| crystal | space group | case | functional | remark | result | measured |
|---|---|---|---|---|---|---|
| double perovskite Ba2ScNbO6 | Fm-3m | Hf substituting for Nb, 1 in 4 | TPSS | doubtful | total magnetic moment per cell 0.334 Bohr magnetons; largest atomic spin magnetic moment 0.027 Bohr magnetons | - |
| Rh2O3(II)-type Al2O3 | - | - | HSE06 hybrid DFT | - | computed band gap Eg 7.28 eV | Al2O3 (R-3c): band gap 8.8 eV |
| trigonal CdMn3Te4(10-10) | P-3m1, No. 164 | 3.7 Å thick | RPBE | not the ground state | D(E) averaged from about 0.2 eV below to about 0.2 eV above EF 0.471 states/eV per atom; spin polarization P close to the Fermi level 55.41 %; largest atomic spin magnetic moment 4.213 Bohr magnetons | - |
| orthorhombic ordered Zn0.25Cd0.75S0.5Se0.5 | Fmm2, No. 42 | - | PET-OMat-S (machine-learned potential) | - | formation enthalpy -0.66 eV atom⁻¹ | - |
| trigonal ordered MgS0.25Te0.75 | P3m1, No. 156 | Se dopant on a Te site (SeTe) (site 3 of 3), site fraction 1/12 | HSE06@PBE | doubtful | computed maximum gap around the Fermi energy 2.558 eV | - |
| monoclinic As2Te3 | C2/m, No. 12 | free-standing 2D crystal, 1L | PBE0@PBE | - | computed band gap Eg 1.68 eV | bulk As2Te3 (alpha, monoclinic, C2/m): band gap 0.46 eV |
| tetragonal WNbO4 | P-42_1m, No. 113 | - | DFT (PBE) | - | length of lattice vector a 4.968 Å; length of lattice vector c 5.705 Å; mass per unit volume 8.038 g/cm^3; mean distance to the closest neighbouring atom 2.013 Å; average distance from Nb to its 6 nearest neighbors 2.091 Å | - |
| orthorhombic TiIrO4 | Cmmm, No. 65 | - | MACE-MPA-0 (machine-learned potential) | - | atomic volume 11.1 Å^3/atom | - |
| MnP-type NiGe(100) | - | 13.5 Å thick | DFT-LDA | doubtful: it includes the strain energy of another functional's geometry | surface energy 2.23 J/m² | - |
| orthorhombic ordered Hf0.5Ti0.5Si(100) | Pmn2_1, No. 31 | 5.6 Å thick | AM05 | - | WF 3.98 eV | - |
| TiGeSi | - | film with its surfaces parallel to the (001) planes, ≈9-Å-thick layer with the outermost Ge substituted by Pd, indices in the ordered crystal's lattice basis | SCAN | - | D(E) averaged from about 0.2 eV below to about 0.2 eV above EF 0.603 states/eV per atom | - |
| chalcopyrite ZnGeP2 | I-42d | (110) surface, 5.8 Å film | r²SCAN+D3(BJ) | doubtful: it includes the strain energy of another functional's geometry | surface energy 1.07 J/m² | - |